Calculated properties

formula & symmetry & system & experiment & functional & remark & result \\
\hline
tetragonal CuPN₂ & I4̄2d, No. 122 & - & - & QSGW & - & theoretical band gap 3.90 eV \\
tetragonal LaAuCuGa₂ & P4/nmm, No. 129 & +0.5% (001) biaxial strain & - & PBEsol+D3(BJ) & - & density of states within about 0.2 eV of the Fermi level 0.599 states/eV per atom \\
C6H4S4 & P21/c & at 3 GPa & - & r2SCAN+D3(BJ) & - & theoretical smallest direct gap 1.088 eV \\
cubic ScB₃N₄ & P4̄3m, No. 215 & P4̄3m ordering & - & PBEsol & - & volume 7.7 Å³ per atom \\
Cu2NiSn & P4/mmm & -3% uniaxial strain along [110] & - & r2SCAN & - & mean transverse strain 0.936 % \\
orthorhombic V₄AlGa & Cmmm, No. 65 & - & - & PET-OMat-S (machine-learned potential) & - & bulk modulus 152 GPa \\
tetragonal Ti₂Au₂AlGa & P4̄m2, No. 115 & - & - & HSEsol+SOC & - & elastic constant C13 116.5 GPa; elastic constant C33 202.1 GPa; elastic constant C44 84.34 GPa; Poisson's ratio (Hill average) 0.307; longitudinal speed of sound in a polycrystal 5.050 km/s; transverse speed of sound in a polycrystal 2.666 km/s \\
orthorhombic Fe₁₄AlSn & Cmmm, No. 65 & - & - & r2SCAN & - & net moment 2.30 μB per atom \\
zinc-blende TaN & F-43m & - & TaN (P6/mmm): volume = 11.28 Å³/atom (diffraction) & LDA & - & volume 12.8 Å³ per atom \\
trigonal Hf₂SnSSe₅ & P3m1, No. 156 & - & - & rev-vdW-DF2 & - & mean electron mass 0.42 electron masses \\
orthorhombic BeHgCdS₃ & Imm2, No. 44 & - & - & HSE06 & doubtful: it includes the strain energy of another functional's geometry & energy of formation -0.61 eV per atom \\
tetragonal Ta₅V₄Co & P4/mmm, No. 123 & - & - & PET-OMat-S (machine-learned potential) & - & energy of formation -0.03 eV per atom \\